Crystal & Symmetry & Case & Theory & Remark & Result & experimental value \\
\hline
MoRh2 & Cmcm & - & GGA-PBEsol & - & formation energy per atom -0.24 eV atom⁻¹ & - \\
ordered Cs$_{0.5}$Li$_{0.5}$I & P4/nmm & -3% uniaxial strain along [001] & GGA-PBEsol & - & strain energy per atom 2.965 meV/atom; stress along the uniaxial loading direction (positive for tension) -0.832 GPa & - \\
TiTe (titanium(II) telluride) & Pnma & - & r²SCAN & - & volume per atom 21.6 Å³ per atom & TiTe (P63/mmc): volume 20.34 Å³/atom (diffraction) \\
InGa$_5$P$_3$Bi$_3$ & P3m1 & - & GGA-PBEsol & without LO-TO splitting & top zone-centre optical mode 326 cm-1 & - \\